First-principles data

1. Co6Mn5Fe [C2/m]: MACE-MPA-0 (machine-learned potential) lowest optical phonon frequency at Γ (imaginary shown as negative) 93.08 cm^-1
2. tantalum disilicide [Cmcm]: DFT (r2SCAN) bulk modulus B_0 168 GPa; vs measured: TaSi2 (P6422): bulk modulus 192.5 GPa (295 K, resonant ultrasound spectroscopy)
3. L12-ordered Fe3Pt, (111) in-plane biaxial strain of +0.5%: OFR2 DOS near E_F (about ±0.2 eV) 1.044 states/eV per atom, average electron speed at the Fermi level 3.116 10⁵ m/s, spin polarisation of the electronic states near the Fermi level -64.82 %, max. atomic spin moment m_s 2.774 μ_B, elastic strain energy -0.262 meV/atom, average in-plane stress (tensile positive) 0.067 GPa; vs measured: unstrained Fe3Pt (Pm-3m): ordered moment 2.7 μB (for Fe)
4. La3ScPt4 [P4/mmm], in the Ca3ScPt4 lattice: DFT-PBEsol computed E_g 0.00 eV
5. Pb4Zn4S7Se [P3m1]: r2SCAN+rVV10 ΔH_f -0.67 eV per atom
6. KTlO [C2/m], +1.6% uniaxial deformation along [100]: hybrid DFT (HSE06) first-shell O bond distance (max.) 2.753 angstrom
7. SrCaZn2Cl8 [I-4]: DFT-PBEsol median ħω of optical transitions 8.835 eV
8. Mg3HgS3Se [Amm2]: DFT-PBEsol ΔH_f -1.07 eV per atom
9. AgI3 [R-3m], pressure: 4.5 GPa: hybrid DFT (HSE06) V/N 34.0 Å^3/atom
10. Sc4PdNi3 [R-3m]: hybrid DFT (HSE06) computed E_g 0.00 eV
11. Na2LiFeH6 [P-3m1]: MACE-MPA-0 (machine-learned potential) bulk modulus B_0 29 GPa
12. CsScMnBr6 [P312]: DFT-PBEsol V/N 36.4 Å^3/atom
13. Mg5PdIn2 [I4/mmm], (001) in-plane biaxial strain of -0.5%: CHGNet 0.3.0 (machine-learned potential) elastic strain energy 0.057 meV/atom, average in-plane stress (tensile positive) -0.091 GPa
14. Zr3VSi4C8 [P1]: SevenNet-l3i5 (machine-learned potential) (remark: without LO-TO splitting) highest phonon wavenumber at q = 0 (without LO–TO splitting) 794 cm^-1
15. HgSiSbAs [I2_12_12_1]: MS2 (remark: doubtful: it includes the strain energy of another functional's geometry) ΔH_f 0.10 eV per atom
16. InB3N4 [R3m]: PET-OMAD-S (machine-learned potential) ΔH_f -0.44 eV per atom